Computed values

We ran DFT (LDA) on Al2 O6 Sc1 Y1 in No. 164 and found that its volume is 10.7 Å³ per atom.

We ran PET-MAD-S 1.6 (machine-learned potential) on In2 Lu1 Mg1 Pd4 in No. 166 (-0.75% uniaxial strain along [0001]) and found that its volume is 17.5 Å³ per atom.

When MoWIr4Cd2 in P4/mmm is calculated with TM, the density of states within about 0.2 eV of the Fermi level is 0.530 states/eV per atom.

We ran DFT (r2SCAN) on SnSi7 in P-4m2 and found that its volume is 21.7 Å³ per atom.

We ran hybrid DFT (HSE06) on RbCuF6 in R-3 (on the lattice of CsCuF6) and found that its bulk modulus is 5 GPa.

When Ca2Ru3O8 in C2/m is calculated with MACE-MPA-0 (machine-learned potential), the formation energy is -1.76 eV per atom.

We ran GFN1-xTB (tight binding) on Al5 As3 N1 P1 in No. 44 and found that its volume is 19.2 Å³ per atom.

As measured, SiO2 (P42/mnm) has an optical gap of 8.75 eV (single crystal, 290 K, optical absorption threshold). We ran PBE0 on stishovite (SiO2) in P42/mnm and found that its computed band gap is 8.53 eV.

When Hg4 Mg1 S8 Zn3 in No. 156 is calculated with PET-MAD-S 1.6 (machine-learned potential), the shear modulus (Hill average) is 18.80 GPa, the Young's modulus (Hill average) is 51.16 GPa, the elastic constant C11 is 83.19 GPa, the elastic constant C12 is 49.29 GPa, the elastic constant C13 is 43.84 GPa and the elastic constant C33 is 112.3 GPa.

When Hf1 Te8 Ti1 Zr2 in No. 10 is calculated with rVV10, the density of states within about 0.4 eV of the Fermi level is 0.419 states/eV per atom, the shear modulus (Hill average) is 19.58 GPa, the Young's modulus (Hill average) is 48.49 GPa and the Poisson's ratio (Hill average) is 0.239.

When Ag2 Cu2 Ni3 in No. 12 is calculated with PET-OMat-S (machine-learned potential), the lowest optical phonon at the zone centre (negative if imaginary) is 104.4 cm⁻¹.

We ran DFT (r2SCAN) on ordered Sn0.5Si6.5Pb in No. 111 and found that its elastic constant C44 is 62.63 GPa, its Poisson's ratio (Hill average) is 0.228, its longitudinal speed of sound in a polycrystal is 6.031 km/s, its transverse speed of sound in a polycrystal is 3.579 km/s and its elastic Debye temperature is 415.4 K.

When B6 Bi3 P1 Sb2 in No. 156 is calculated with DFT (PBEsol), the elastic constant C44 is 68.01 GPa, the Poisson's ratio (Hill average) is 0.196, the longitudinal speed of sound in a polycrystal is 5.142 km/s, the transverse speed of sound in a polycrystal is 3.161 km/s and the elastic Debye temperature is 396.4 K.

We ran PET-OMat-S (machine-learned potential) on Fe2 Mn1 Ni2 Pt1 in No. 10 and found that its formation energy is -0.10 eV per atom.

When Au1 Cd1 Sc1 in No. 123 is calculated with optB88-vdW, the density of states within about 0.2 eV of the Fermi level is 0.623 states/eV per atom.

We ran DFT (r2SCAN) on C1 In1 Ni2 Ru1 in No. 123 and found that its volume is 12.1 Å³ per atom.

We ran hybrid DFT (HSE06) on Au1 Sr4 Zn3 in No. 25 (-1% biaxial strain in the (001) plane) and found that its volume is 31.7 Å³ per atom.

We ran DFT (PBEsol) on YLa2O4Cl in P4/mmm and found that its formation energy is -3.32 eV per atom.

We ran PBEsol+SOC on Fe2 Mg1 O9 Sr3 in No. 164 (-4.5% biaxial strain in the (0001) plane) and found that its magnetic moment is 0.00 μB per atom.

We ran DFT (r2SCAN) on Ge1 P1 Zr3 in No. 1 (Cm order with 38% unlike pairs) and found that its density of states within about 0.4 eV of the Fermi level is 0.545 states/eV per atom and its energy relative to the Cmcm order is 107.8 meV/atom.

As measured, KNbO3 (P4mm) has a volume of 12.98 Å³/atom (diffraction). We ran hybrid DFT (HSE06) on potassium niobium oxide (KNbO3) in No. 221 and found that its volume is 12.6 Å³ per atom.

When ordered Hf0.25Zr0.75Co in No. 47 is calculated with MACE-MPA-0 (machine-learned potential) (remark: without LO-TO splitting), the highest zone-center phonon is 173 cm⁻¹.

When C16H8Br8GaS4Se8 in No. 15 (+1% uniaxial strain along [001], other dimensions held) is calculated with HSE06+D3(BJ), the computed band gap is 0.00 eV.

When SnZnSe2 in P3m1 (at 2 GPa) is calculated with PET-OMAD-S+D3(BJ) (machine-learned potential), the volume is 24.1 Å³ per atom.